Computed values

UIr2Si2 in P4/nmm, (100) surface, 6.1 Å film | rVV10 (remark: not the ground state) | net moment 0.45 μB per atom
Co₂Cu₂Al in I4/mmm, tetragonal | DFT-LDA | net moment 0.21 μB per atom
Co₃NiAg₂Al₆ in I4mm, tetragonal | DFT (r2SCAN) | net moment 0.20 μB per atom
Fe₃CoNi₆(010) surface in P2₁/m, monoclinic, 8.0 Å thick film | r²SCAN+rVV10 | net moment 1.53 μB per atom
Fe₂CoNi₄(110) surface in I4/mmm, tetragonal, 5.2 Å thick film | DFT (PBEsol) | net moment 1.44 μB per atom
MnPdNi₃ in Cm, monoclinic | DFT (r2SCAN) | net moment 1.18 μB per atom
CoGaGe in P4/nmm, tetragonal | hybrid DFT (HSE06) | net moment 0.26 μB per atom
TbAgTe₂(001) surface in P-42₁m, tetragonal, 9.4 Å thick film | DFT (PBEsol) (remark: not the ground state) | net moment 1.50 μB per atom
EuH₂ in Pnma, orthorhombic | DFT (r2SCAN) | net moment 2.33 μB per atom
Pu₂Pt(010) surface in Pnma, orthorhombic, 8.2 Å thick film | optPBE-vdW | net moment 3.83 μB per atom
FeIr₂Pd in R3m, rhombohedral | SOGGA | net moment 0.44 μB per atom
RbHoS₂(11-20) surface in R-3m, rhombohedral, 4.0 Å thick film | DFT (r2SCAN) (remark: not the ground state) | net moment 1.00 μB per atom
Sr2Mn3As2O2 in I4/mmm | vdW-DF | net moment 0.80 μB per atom
MoPd5, (10-10) film, about 8 Å thick ({11-20} on the underlying hexagonal axes), with Ni for the outermost Pd | DFT (PBEsol) (remark: doubtful) | net moment 0.07 μB per atom
Ni₂Ge₃O₈(100) surface in C2/m, monoclinic, 14.1 Å thick film | r²SCAN+rVV10 | net moment 0.31 μB per atom
TaCrAlC in P-6m2, hexagonal | HSE12s | net moment 0.60 μB per atom
CoPd4Al5 in P4/mmm, (110) surface, 8.5 Å film | HISS | net moment 0.16 μB per atom
NaPrS₂(11-20) surface in R-3m, rhombohedral, 6.1 Å thick film | DFT (PBEsol) | net moment 0.50 μB per atom
Ir₃Co₄ in P-1, triclinic | DFT (PBEsol) | net moment 0.61 μB per atom
CoSnF₆(10-10) surface in R-3, rhombohedral, 6.0 Å thick film | DFT (PBEsol) | net moment 0.38 μB per atom
CoPtNi₃ in R3m, rhombohedral | DFT-LDA | net moment 0.78 μB per atom
UIrSi₃ in I4mm, tetragonal | DFT (r2SCAN) | net moment 0.54 μB per atom [lab value: saturation moment per atom 0.132 μB (single crystal, in a saturating field, along c, 2 K, magnetisation)]
GdPdSb(10-10) surface in P6₃mc, hexagonal, 15.8 Å thick film | BEEF-vdW | net moment 2.33 μB per atom
NiF₃(11-20) surface in R-3, rhombohedral, 9.6 Å thick film | HISS | net moment 0.25 μB per atom
CrAl2, (001) film, about 12 Å thick, with In for the outermost Al | DFT (r2SCAN) | net moment 1.07 μB per atom
TiVO4 in Imm2, (010) surface, 9.4 Å film | SOGGA | net moment 0.15 μB per atom
BaVF₆(11-20) surface in R-3m, rhombohedral, 3.7 Å thick film | r²SCAN+rVV10 | net moment 0.12 μB per atom
Fe₃CoNi, thin (11-20)-oriented layer, approx. thickness 7 Å, Al instead of the outermost Fe | DFT (r2SCAN) | net moment 1.51 μB per atom
Ti₆Ni₇(10-11) surface in R-3m, rhombohedral, 8.1 Å thick film | DFT (PBEsol) | net moment 0.12 μB per atom
VAgAl2 in P4/mmm, (110) surface, 5.8 Å film | vdW-DF-C09 (remark: doubtful) | net moment 0.16 μB per atom
TbNi₂Si₂ in I4/mmm, tetragonal | DFT (PBEsol) | net moment 1.21 μB per atom
YFe₂Ge₂(100) surface in I4/mmm, tetragonal, 3.9 Å thick film | optB88-vdW | net moment 0.55 μB per atom